Calculated properties

When CdS in #186 (same cell size and shape as CdSe) is calculated with PBE, the bulk modulus is 28 GPa. Measurements on unstrained CdS (P63mc) find a bulk modulus of 61.5 GPa.
We ran r²SCAN0 on ZrTiO4 in #115 (P = 10 GPa) and found that its calculated band gap is 5.05 eV. Experimentally, ZrTiO4 (alloy, Pbcn) at ambient pressure has a band gap of 3.65 eV (diffuse reflectance at room temperature).
When Zr3Si3N8 in R-3m is calculated with PBEsol (remark: doubtful: it includes the strain energy of another functional's geometry), the energy of formation is -1.08 eV per atom.
When Cr3Ag2Se6O18 in P-1 is calculated with PBE+U, the net moment is 0.29 μB per atom.
When Au3Ga3Bi2 in #25 is calculated with PW91, the density of states within about 0.2 eV of the Fermi level is 0.442 states/eV per atom.
We ran LDA on Hf2ZrNb3N6 in #156 and found that its volume is 10.8 Å³ per atom.
We ran PBE on Pb2ZrSnO6 in #123 and found that its lowest optical phonon at the zone centre (negative if imaginary) is -113.2 cm⁻¹, its mean electronic relative permittivity is 6.504, its long-wavelength refractive index (mean over directions) is 2.550 and its birefringence (extraordinary less ordinary index) is 0.018.
We ran PET-MAD-S 1.6+D3(BJ) (machine-learned potential) on TiSiO4 in #12 (ε_[010] = -1.5%, uniaxial) and found that its energy relative to the unstrained cell is 2.104 meV/atom and its uniaxial stress, positive in tension is -4.696 GPa.
When wurtzite ZnTe in #186 is calculated with PBE (remark: without LO-TO splitting), the top optical phonon is 171 cm⁻¹. Measurements on ZnTe (F-43m) find a highest zone-centre phonon of 176.8 cm⁻¹ (inelastic neutron scattering at room temperature).
We ran LDA on TiSi3O8 in #12 (biaxially strained by +2.25% in the (010) plane, cell otherwise fixed) and found that its hole mass (harmonic mean over directions) is 1.712 m_e.
We ran PBE on AlB2-type ZrB2 in #191 (ε_[11-20] = +2.4%, uniaxial) and found that its lattice constant c is 3.523 Å, its density is 5.972 g/cm³, its mean distance to the nearest neighbour is 2.063 Å, its shortest distance from Zr to its first shell of neighbours is 2.541 Å, its longest distance from Zr to its first shell of neighbours is 2.563 Å and its mean transverse strain is -0.358 %. As measured, unstrained ZrB2 (AlB2-type hexagonal (C32), P6/mmm) has a = 3.167, c = 3.531 Å (ceramic, X-ray diffraction). As measured, unstrained ZrB2 (P6/mmm) has a density of 6.102 g/cm³ (X-ray).
When ReSSe in #2 (-1% biaxial strain parallel to (001)) is calculated with HSE06@PBE, the calculated band gap is 1.78 eV. As measured, unstrained ReSSe (alloy, P-1) has an optical gap of 1.39 eV (exciton peak in optical absorption).
We ran rev-vdW-DF2 on InGaSbCl in #156 and found that its volume is 30.0 Å³ per atom.
When MoGeSi in #107 (ε_[001] = +1.5%, uniaxial) is calculated with LDA, the volume is 14.0 Å³ per atom.
We ran MACE-MPA-0 (machine-learned potential) on Y2InGaO6 in P-6m2 (remark: without LO-TO splitting) and found that its top optical phonon is 689 cm⁻¹.
We ran LAK on ReTe2 in P-3m1 and found that its density of states within about 0.2 eV of the Fermi level is 0.599 states/eV per atom, its mean Fermi velocity is 4.722 10⁵ m/s, its spin polarisation near the Fermi level is -14.71 % and its largest spin moment on one atom is 2.346 μB.
When L10 NiCu in #123 is calculated with PBE, the volume is 11.3 Å³ per atom.
When Al4P2AsSb in #25 is calculated with PET-OMat-S (machine-learned potential), the shear modulus (Hill average) is 38.68 GPa, the Young's modulus (Hill average) is 97.50 GPa, the Poisson's ratio (Hill average) is 0.261, the Vickers hardness (empirical estimate) is 5.840 GPa, the longitudinal speed of sound in a polycrystal is 6.086 km/s and the transverse speed of sound in a polycrystal is 3.464 km/s.
We ran GW (G0W0@PBE) on Ga2AlAs3 in P3m1 (+3% biaxial strain in the (0001) plane) and found that its calculated band gap is 0.70 eV.
We ran PET-OMat-S (machine-learned potential) on In4Al3P3As4 in R3m and found that its lowest optical phonon at the zone centre (negative if imaginary) is 30.61 cm⁻¹.
We ran LDA on GaAl2As3 in #156 and found that its bulk modulus is 74 GPa.
We ran r²SCAN+rVV10 on Pb2TiFeO6 in #123 and found that its volume is 11.8 Å³ per atom.
When BaIn2 in #129 (ε_[110] = -4.5%, uniaxial) is calculated with r²SCAN, the volume is 33.6 Å³ per atom.
When Ti3Mo3Al2C4 in #156 (biaxially strained by +2% in the (10-10) plane, cell otherwise fixed) is calculated with PBEsol, the density of states within about 0.4 eV of the Fermi level is 0.466 states/eV per atom.
When GaAlP2 in #160 (+2.4% biaxial strain parallel to (0001)) is calculated with r²SCAN+D4, the volume is 21.0 Å³ per atom.
We ran PBE+U on Gd3SbO7 in #63 and found that its largest spin moment on one atom is 6.840 μB.
When MnHgO2 in P63/mmc is calculated with r²SCAN, the largest spin moment on one atom is 3.370 μB.
We ran PBEsol on Zr3Ge3N8 in #44 (remark: without LO-TO splitting) and found that its top optical phonon is 854 cm⁻¹.
We ran GFN1-xTB (tight binding) on GeSi2 in #164 (+2% biaxial strain parallel to (0001)) and found that its hole mass (harmonic mean over directions) is 0.326 m_e, its energy relative to the unstrained cell is 8.912 meV/atom and its mean in-plane stress, positive in tension is 3.027 GPa.
We ran PBEsol on BaPbZr2O6 in #25 (biaxially strained by -3% in the (001) plane, cell otherwise fixed) and found that its lowest optical phonon at the zone centre (negative if imaginary) is 54.06 cm⁻¹, its mean electronic relative permittivity is 5.537 and its long-wavelength refractive index (mean over directions) is 2.353.
When Cu2ZnSnS4 in #31 is calculated with PBE, the calculated band gap is 0.00 eV.
We ran rev-vdW-DF2 on PbAs2CSe5 in #156 (remark: doubtful: the gap is so narrow that the bands may be crossed or inverted) and found that its calculated band gap is 0.10 eV.